Sn3Si3N8 (space group Pm) by GGA-PBEsol (remark: doubtful) => harmonic mean of the directional hole effective masses 2.102 m₀
Sn2Si (space group Imma, no. 74), ε_[010] = +1%, uniaxial by vdW-DF => average volume per atom 33 Å3/atom
ScCo3P2 (space group P6/mmm, no. 191) by GGA-PBE => average volume per atom 12 Å3/atom
Sc2InN3 (space group P-3m1, no. 164) by LDA => effective mass of electrons 0.50 m₀
ZnSe (space group Fm-3m) by GGA-PBEsol => electronic density of states near the Fermi level (within about 0.2 eV) 0.220 states/eV per atom, ⟨vF⟩ 4.815 10⁵ m/s, ΔE relative to the ZB phase 156.2 meV per atom
Sn5Ge3Si2 (space group Cm, no. 8), under biaxial strain of +0.5% in the (001) plane by GFN1-xTB (tight binding) => average volume per atom 28 Å3/atom
HfTe2 (space group P-3m1, no. 164) by rev-vdW-DF2 => electronic density of states near the Fermi level (within about 0.2 eV) 0.247 states/eV per atom, ⟨vF⟩ 4.146 10⁵ m/s
Ni2NCl (space group P-4m2, no. 115) by r²SCAN => electronic density of states near the Fermi level (within about 0.2 eV) 0.359 states/eV per atom, ⟨vF⟩ 1.364 10⁵ m/s
KCuNbN2 (space group P-4m2) by r²SCAN => electronic density of states near the Fermi level (within about 0.2 eV) 0.501 states/eV per atom
CaF2 (space group P4_2/mnm, no. 136) by GGA-PBE => mass density 2.632 g cm⁻³, nearest-neighbor distance averaged over all atoms 2.277 Å, cell length a 5.240 Å, c lattice constant 3.589 Å, minimum Ca–neighbor distance d_min 2.277 Å; vs measured: CaF2 (fluorite, Fm-3m): density = 3.2 g/cm³
Mg3ZnO4 (space group P4/mmm, no. 123), ε_[001] = -1.5%, uniaxial by HSE06@PBE => calculated energy gap 4.9 eV
GaTe, sheet by HSE06 => IP 5.7 eV
BaSrHfSnO6 (space group Pmmm, no. 47), ε_[010] = +0.8%, uniaxial by GGA-PBEsol (remark: doubtful) => harmonic mean of the directional hole effective masses 1.140 m₀
Al3NPSb (space group Cm, no. 8), ε_[100] = +1%, uniaxial by r²SCAN => longest P bond length in the first coordination shell 2.419 Å, avg. transverse strain εT -0.301 %
B2 GdCd by GGA-PBE => electronic density of states near the Fermi level (within about 0.2 eV) 1.054 states/eV per atom, ⟨vF⟩ 3.110 10⁵ m/s, spin polarization around the Fermi energy 9.42 %, largest atomic spin magnetic moment 7.169 Bohr magnetons
In2GaAlSb4 (space group Fmm2, no. 42) by PET-OMat-S (machine-learned potential) => B0 40 GPa
MnGeSb2TeSe4 (space group Cm, no. 8) by revTPSS => largest atomic spin magnetic moment 4.285 Bohr magnetons
CsNi2F7 (space group Cmmm) by PBE+U => largest atomic spin magnetic moment 2.250 Bohr magnetons
Si2GeC (space group P6_3mc, no. 186), +4.5% (0001) biaxial strain, out-of-plane dimension fixed by LDA => electronic density of states at the Fermi level N(EF) 0.172 states/eV per atom, E_strained − E_unstrained 43.12 meV per atom, average in-plane stress (tensile positive) 9.686 GPa
half-Heusler HfCoBi by GGA-PBEsol => average volume per atom 19 Å3/atom
NbMoSe3Te (space group P3m1, no. 156), under biaxial strain of +1% in the (0001) plane by r2SCAN+D3(BJ) => cell length a 3.464 Å, c lattice constant 13.18 Å, mass density 6.710 g cm⁻³, nearest-neighbor distance averaged over all atoms 2.604 Å, minimum distance from Te to its nearest neighbors 2.782 Å, longest Te bond length in the first coordination shell 2.782 Å
TaRuNiCo (space group Pmmm, no. 47) by PET-OMat-S (machine-learned potential) => lowest optical phonon frequency at Γ (imaginary shown as negative) 138.8 1/cm
TaTiGe2 (space group Immm, no. 71) by GGA-PBEsol => mass density 9.727 g cm⁻³, nearest-neighbor distance averaged over all atoms 2.596 Å, cell length a 3.605 Å, b 4.686 Å, c lattice constant 7.560 Å, ⟨d⟩ from the Ta site to its 12 NNs 2.861 Å
Mg2AlNbO6 (space group R3, no. 146), R3 configuration, 23% heteroatomic pairs by WC (remark: doubtful: it includes the strain energy of another functional's geometry) => ΔE relative to the R3 ordered structure (46% unlike pairs) 21.78 meV per atom
Be2SbI (space group P3m1, no. 156) by LDA (remark: doubtful) => Hill-averaged shear modulus GH 21.13 GPa, aggregate Young's modulus Y (VRH) 52.78 GPa, C11 102.8 GPa, C12 47.38 GPa, C13 2.88 GPa, C33 46.67 GPa
PtCu2Al (space group R-3m, no. 166) by PET-OMat-S (machine-learned potential) => B0 154 GPa
SrYbMg4Sb4 (space group P2/m, no. 10) by GGA-PBEsol (remark: without LO-TO splitting) => top zone-centre optical mode 263 1/cm
GeZrO4 (space group Cmmm), +2% uniaxial strain along [010] by PET-MAD-S 1.6 (machine-learned potential) => E_strained − E_unstrained 6.197 meV per atom, uniaxial normal stress (compression negative) 8.648 GPa
baddeleyite-type TiO2 (space group P21/c), +3% biaxial strain in the (100) plane by PET-MAD-S 1.6 (machine-learned potential) (remark: doubtful) => average volume per atom 11 Å3/atom; vs measured: unstrained TiO2 (P21/c): volume = 8.68 Å³/atom (diffraction)
Ga3Te2Se, sheet by r2SCAN+rVV10 (remark: doubtful) => E_vac − E_CBM 3.7 eV
GeSb2Te4, sheet by PBE0@PBE (remark: doubtful) => IP 5.6 eV
cubic perovskite KMnF3 (space group Pm-3m) by SevenNet-0 (machine-learned potential) => Hill-averaged shear modulus GH 26.55 GPa, aggregate Young's modulus Y (VRH) 68.54 GPa, Poisson's ratio (Hill) 0.291, longitudinal sound velocity vl (polycrystalline) 5.274 km s⁻¹, speed of sound (shear waves, polycrystal) 2.864 km s⁻¹, θD from the mean sound velocity 381.6 K; vs measured: shear modulus = 30.96 GPa (perovskite, single crystal, 298 K, Hill average of single-crystal constants, ultrasonic pulse), Poisson's ratio = 0.294 (perovskite, single crystal, 298 K, Hill average of single-crystal constants, ultrasonic pulse), longitudinal speed of sound = 5.581 km/s (cubic perovskite, 298 K, Hill average of single-crystal elastic constants, ultrasonic pulse), transverse speed of sound = 3.014 km/s (perovskite, single crystal, 298 K, Hill average of single-crystal constants, ultrasonic pulse), Debye temperature = 408.7 K (perovskite, single crystal, 298 K, from elastic constants, from Hill average velocities, ultrasonic pulse)